Calculated properties

Task: estimate the r²SCAN result for tetragonal BiIn (P4/nmm).
Answer: lattice constant a 4.874 Å, lattice constant c 5.305 Å, density 8.532 g/cm³, mean distance to the nearest neighbour 3.088 Å, shortest distance from Bi to its first shell of neighbours 3.088 Å and longest distance from Bi to its first shell of neighbours 3.088 Å
When it is measured, a = 5.015, c = 4.771 Å (B10).

Q: What does r²SCAN give for Rh4Ni3PtGe4 (P-43m) (at 12 GPa)?
A: The lattice constant a is 5.512 Å, the density is 10.64 g/cm³, the mean distance to the nearest neighbour is 2.371 Å, the shortest distance from Pt to its first shell of neighbours is 2.434 Å, the longest distance from Pt to its first shell of neighbours is 2.434 Å and the change in volume is -5.408 %.

Q: What does HSE06+D3 give for rhombohedral HfSe6SnZr (R3)?
A: The lattice constant a is 6.552 Å, the lattice constant c is 19.20 Å, the density is 6.016 g/cm³ and the mean distance to the nearest neighbour is 2.675 Å.

Task: estimate the r²SCAN result for monoclinic Ba2La2O5 (P2_1/c).
Answer: lattice constant a 7.290 Å, lattice constant b 7.156 Å, lattice constant c 7.077 Å, density 6.438 g/cm³, mean distance to the nearest neighbour 2.417 Å and β of the conventional cell 117.9 °

Q: What does r2SCAN+D3(BJ) give for MoReTe4 (P21/m)?
A: The lattice constant a is 6.292 Å, the lattice constant b is 3.467 Å, the lattice constant c is 14.11 Å, the density is 8.578 g/cm³, the mean distance to the nearest neighbour is 2.698 Å and the β of the conventional cell is 94.65 °.

Q: What does r²SCAN give for Ca4AgAuO6 (Cmcm) (at 20 GPa)?
A: The lattice constant a is 12.08 Å, the lattice constant b is 4.934 Å, the lattice constant c is 9.568 Å, the density is 6.537 g/cm³, the mean distance to the nearest neighbour is 2.069 Å and the mean distance from the Ca site to its 7 nearest neighbours is 2.405 Å.

Q: What does PBEsol give for rhombohedral CrRbSe2 (R-3m) (spins parallel)?
A: The lattice constant a is 3.822 Å, the lattice constant c is 22.64 Å, the density is 5.138 g/cm³ and the mean distance to the nearest neighbour is 2.747 Å.

Q: What does r2SCAN+D3(BJ) give for C6HF5O (Cc) (-2% uniaxial strain along [100])?
A: The lattice constant a is 20.73 Å, the lattice constant b is 5.699 Å, the lattice constant c is 16.13 Å, the density is 2.136 g/cm³, the mean distance to the nearest neighbour is 1.280 Å and the shortest distance from O to its first shell of neighbours is 0.968 Å.

Task: estimate the HSE06 result for La6Mn2InGaS14 (P3) (no spin).
Answer: lattice constant a 10.11 Å, lattice constant c 6.156 Å, density 4.801 g/cm³ and mean distance to the nearest neighbour 2.494 Å

Task: estimate the HSE06+D3 result for triclinic C24H18N6 (P-1) (+1.2% biaxial strain in the (010) plane).
Answer: lattice constant a 6.985 Å, lattice constant b 8.500 Å, lattice constant c 9.584 Å, density 1.343 g/cm³, mean distance to the nearest neighbour 1.153 Å and shortest distance from H to its first shell of neighbours 1.018 Å
Experiment gives C24H18N6 (P-1) a = 6.899, b = 8.655, c = 9.67 Å (single crystal, 298 K, single-crystal X-ray diffraction, on the paper's own axes).

Q: What does r²SCAN give for monoclinic AlCu4InS6 (Cm)?
A: The lattice constant a is 6.520 Å, the lattice constant b is 11.36 Å, the lattice constant c is 6.525 Å, the density is 4.296 g/cm³, the mean distance to the nearest neighbour is 2.278 Å and the β of the conventional cell is 109.8 °.

Task: estimate the r²SCAN result for tetragonal S2Se2SnZr (P-4) (at 3 GPa).
Answer: lattice constant a 5.459 Å, lattice constant c 10.85 Å, density 4.439 g/cm³, mean distance to the nearest neighbour 2.453 Å, shortest distance from Se to its first shell of neighbours 2.527 Å and longest distance from Se to its first shell of neighbours 2.528 Å

Task: estimate the r²SCAN result for triclinic Cs2O2Pb (P-1).
Answer: lattice constant a 7.873 Å, lattice constant b 8.144 Å, lattice constant c 10.96 Å, density 5.793 g/cm³ and mean distance to the nearest neighbour 2.477 Å

Task: estimate the PBEsol result for monoclinic AlLa2LuO6 (Pm) (-1% uniaxial strain along [001]).
Answer: lattice constant a 5.864 Å, lattice constant b 3.851 Å, lattice constant c 7.640 Å, density 5.911 g/cm³, mean distance to the nearest neighbour 2.019 Å and shortest distance from O to its first shell of neighbours 1.769 Å

Task: estimate the PBEsol result for tetragonal Cr3ScTi2 (P4/mmm) (+1.2% biaxial strain in the (001) plane) (remark: doubtful).
Answer: lattice constant a 3.125 Å, lattice constant c 9.342 Å, density 5.399 g/cm³, mean distance to the nearest neighbour 2.671 Å, shortest distance from Cr to its first shell of neighbours 2.623 Å and longest distance from Cr to its first shell of neighbours 3.125 Å

Q: What does PBEsol give for alpha-Sr2CrO4 (I4/mmm) (spins parallel)?
A: The lattice constant a is 3.751 Å, the lattice constant c is 12.52 Å, the density is 5.489 g/cm³ and the mean distance to the nearest neighbour is 2.072 Å.
When Sr2CrO4 (I4/mmm) is measured, a = 3.819, c = 12.505 Å (powder XRD).

Task: estimate the r²SCAN result for tetragonal AuInPd (I4mm) (-1.5% uniaxial strain along [001]).
Answer: lattice constant a 3.496 Å, lattice constant c 8.699 Å, density 13.06 g/cm³, mean distance to the nearest neighbour 2.841 Å, shortest distance from Au to its first shell of neighbours 2.861 Å and longest distance from Au to its first shell of neighbours 2.886 Å

Task: estimate the r2SCAN+rVV10 result for orthorhombic PSeSn (Pnna).
Answer: lattice constant a 5.312 Å, lattice constant b 10.60 Å, lattice constant c 11.81 Å, density 4.567 g/cm³, mean distance to the nearest neighbour 2.425 Å and shortest distance from Sn to its first shell of neighbours 2.534 Å

Task: estimate the r²SCAN result for tetragonal Ge3SrZn4 (P4/mmm).
Answer: lattice constant a 4.416 Å, lattice constant c 7.894 Å, density 6.116 g/cm³ and mean distance to the nearest neighbour 2.657 Å

Task: estimate the r²SCAN result for trigonal Al5CuIrTa (P3m1).
Answer: lattice constant a 4.175 Å, lattice constant c 8.211 Å, density 7.658 g/cm³ and mean distance to the nearest neighbour 2.527 Å

Task: estimate the r²SCAN result for orthorhombic Mg3Pt3Zn2 (Immm) (+1% biaxial strain in the (001) plane).
Answer: lattice constant a 3.669 Å, lattice constant b 4.100 Å, lattice constant c 16.28 Å, density 10.70 g/cm³, mean distance to the nearest neighbour 2.688 Å and shortest distance from Mg to its first shell of neighbours 2.729 Å

Q: What does r²SCAN give for Fe3Ge (Pm-3m)?
A: The lattice constant a is 3.665 Å, the density is 8.101 g/cm³, the mean distance to the nearest neighbour is 2.592 Å, the shortest distance from Ge to its first shell of neighbours is 2.592 Å and the longest distance from Ge to its first shell of neighbours is 2.592 Å.
Experiment gives Fe3Ge (Pm-3m) a = 3.66 Å (cubic L1_2 (ε1)).

Task: estimate the HSE06 result for monoclinic GeSi5 (P2/c) (+3% biaxial strain in the (001) plane).
Answer: lattice constant a 5.640 Å, lattice constant b 5.640 Å, lattice constant c 8.511 Å, density 2.770 g/cm³, mean distance to the nearest neighbour 2.393 Å and shortest distance from Ge to its first shell of neighbours 2.426 Å

Q: What does r²SCAN give for trigonal Ag2GaInO4 (P-3m1)?
A: The lattice constant a is 3.135 Å, the lattice constant c is 12.58 Å, the density is 7.199 g/cm³ and the mean distance to the nearest neighbour is 2.079 Å.